DFT results

[r²SCAN+U] NiPtGeO₅ (P1̄): volume = 11 Å³/atom
[r2SCAN] In₂Ga₃N₅ (C2): net magnetic moment μ = 0.0 Bohr magnetons per atom
[r2SCAN] Zr₉CoPd₉Pb₈Bi (P31m): volume = 22 Å³/atom
[r²SCAN+rVV10] Zn₂SnAs₂Po (P3m1): E_f = -0.2 eV atom⁻¹
[r2SCAN] MnTh₂N₃ (Immm), (015) face: WF = 2.6 eV
[r²SCAN+rVV10] LaInSe₃ (Pnma): E_f = -1.4 eV atom⁻¹
[PBEsol+DMFT at 600 K with a fixed double counting] KV₄S₈ (P6̄m2), double counting: fixed, bands: pbesol, kelvin: 600: percentage of magnetic-ion-derived states at the poorer edge of the DMFT gap Eg, reported as 0 if Eg is zero or set by a wide band = 0.00 %
[r2SCAN] Li₃Ni₂N₂ (Pmm2): stabilisation energy of spiral magnetic order with respect to the lowest-energy collinear order = 0.0 meV per magnetic atom, spin-spiral rotation angle per unit length = 0 ° per nm, canting angle from collinear alignment of the spin spiral's closest spins that rotate relative to each other = 0.00 deg
[r²SCAN+U] MnMoO4 (P-421m): volume = 11 Å³/atom; vs observed: MnMoO4 (C2/m): volume = 14.23 Å³/atom (diffraction)
[r²SCAN+U] manganese(III) oxide (R3̄): E_f = -2.0 eV atom⁻¹; vs observed: Mn2O3 (phase not stated): formation enthalpy = -971 kJ/mol, or -2.01 eV/atom (298 K)
[r²SCAN+rVV10] Pt₂TiSiS₆ (Cmcm): E_f = -0.7 eV atom⁻¹
[r2SCAN] MoMn (Cmme), (111) face: WF = 4.4 eV
[r2SCAN] Y2CdS4 (I-4m2): shear modulus = 35 GPa, Young's modulus of elasticity = 91 GPa
[optB86b-vdW] Tl₂Au₄Se₃ (Pmmn): net magnetic moment μ = 0.0 Bohr magnetons per atom
[r²SCAN+U] Mg₂Rh₂O₅ (Pbam), non-spin-polarized: E_f = -1.9 eV atom⁻¹
[r²SCAN+U] CuCoScF₇ (Cmc2₁): net magnetic moment μ = 0.0 Bohr magnetons per atom
[r²SCAN+U] CuZnMnGaO₄ (I4̄): E_f = -1.7 eV atom⁻¹
[r2SCAN] SrNi₄B₄ (P4₂/n): bulk modulus = 179 GPa
[r2SCAN] HfSi₂N₄ (Cmce): net magnetic moment μ = 0.0 Bohr magnetons per atom
[r2SCAN] Ti₄Mn₆AlGe (I4mm): largest atomic magnetic moment = 3.05 μ_B, saturation magnetisation μ_0M_s = 0.77 T, absolute spin polarisation at the Fermi level = 32 %
[r2SCAN] tantalum(V) nitride (C2/m), non-spin-polarized: ρ = 9.89 g cm⁻³, atomization energy per atom = 7.17 eV atom⁻¹; vs observed: Ta3N5 (Ti3O5 type, C2/m): density = 10.04 g/cm³ (calculated from lattice constants, electron diffraction)
[r²SCAN+U] MnOs₂O₆ (P4₂/mnm): calculated E_gap = 0.0 eV
[r2SCAN] SrZnSb₃ (C2/m): E_f = -0.4 eV atom⁻¹
[r2SCAN] KTlHfTiTe₄ (P2/m): volume = 31 Å³/atom